Calculated properties

- ZrO2 [P42/nmc], -2.4% uniaxial strain along [001]: DFT (PBEsol) volume per atom 11 Å³/atom; vs experiment: unstrained ZrO2 (P42/nmc): volume 11.16 Å³/atom (diffraction)
- SnGeSi [Imm2], +0.8% biaxial strain in the (100) plane: GFN1-xTB (tight binding) volume per atom 26 Å³/atom
- GeSi5 [P3m1]: DFT (r2SCAN) G_VRH 67.66 GPa, E_Hill 163.5 GPa, elastic stiffness constant C11 191.8 GPa, elastic stiffness constant C12 49.22 GPa, elastic stiffness constant C13 39.20 GPa
- TaNbN2 [Pmm2]: DFT (PBE) (remark: doubtful: it includes the strain energy of another functional's geometry) total energy with respect to the P-6m2 configuration with 25% unlike-atom pairs -0.571 meV per atom